Computed values

Ni₂PdAu [No. 119]; PBE; net magnetization 0.35 μB/atom
Al₉Fe₂Ba [No. 191], -1.5% (0001) biaxial strain, out-of-plane dimension fixed; MS2; calculated E_gap 0.00 eV; vs measured: unstrained Al9Fe2Ba (hexagonal Al9Fe2Ba type, P6/mmm): band gap 0 eV (metallic, no gap)
Mo2S3Te [P3m1]; GW (G₀W₀@PBEsol); calculated minimum direct energy gap 1.378 eV
IrSrBaO₄ [No. 107], -3% (001) biaxial strain, out-of-plane dimension fixed; SevenNet-0 (machine-learned potential); strain energy 24.00 meV per atom; average in-plane stress (tensile positive) -9.588 GPa
YNi4B [P6/mmm], -1.5% uniaxial strain along [11-20]; PBE; D(E) averaged from about 0.4 eV below to about 0.4 eV above EF 0.559 states/eV per atom
ordered WSe₀.₇₅Te₁.₂₅ [No. 6]; HSE06@PBE; calculated minimum direct energy gap 1.261 eV
YInGa4N6 [Cm], +3.6% biaxial strain in the (010) plane; HSE06@PBE; calculated minimum direct energy gap 2.057 eV
WGeSiO6 [P2], +3% uniaxial strain along [001], other dimensions held; PBE; calculated minimum direct energy gap 0.857 eV
VTiCN [No. 123]; CHGNet 0.3.0 (machine-learned potential); volume 9.4 Å³ per atom
Al₈CuRh₂Ti [No. 65]; PBE; volume 17.7 Å³ per atom
Pt₂CoFeB₄ [No. 6]; LDA; D(E) averaged from about 0.2 eV below to about 0.2 eV above EF 0.232 states/eV per atom
β-mercurous molybdate [No. 14]; r²SCAN+rVV10; calculated E_gap 2.10 eV
ordered Hg₀.₂Zn₀.₈S₀.₆Se₀.₄ [No. 8], +2% isotropic strain within the (0001) plane; HSE06@PBE; calculated minimum direct energy gap 1.170 eV
ordered Hf₀.₅Ti₀.₅NbN₂ [No. 10], -1% uniaxial deformation along [001]; LAK; volume 10.9 Å³ per atom
K2PbSiTe4 [C2/m], +1.5% biaxial strain in the (001) plane, other dimensions held; PBE; D(E) averaged from about 0.2 eV below to about 0.2 eV above EF 0.535 states/eV per atom; strain energy 2.683 meV per atom; average in-plane stress (tensile positive) 0.801 GPa
thortveitite-type cadmium pyroarsenate, under uniaxial strain of -3.6% in the [001] direction, other dimensions fixed; MACE-MPA-0 (machine-learned potential); strain energy 7.664 meV per atom; uniaxial stress (tension positive) -4.749 GPa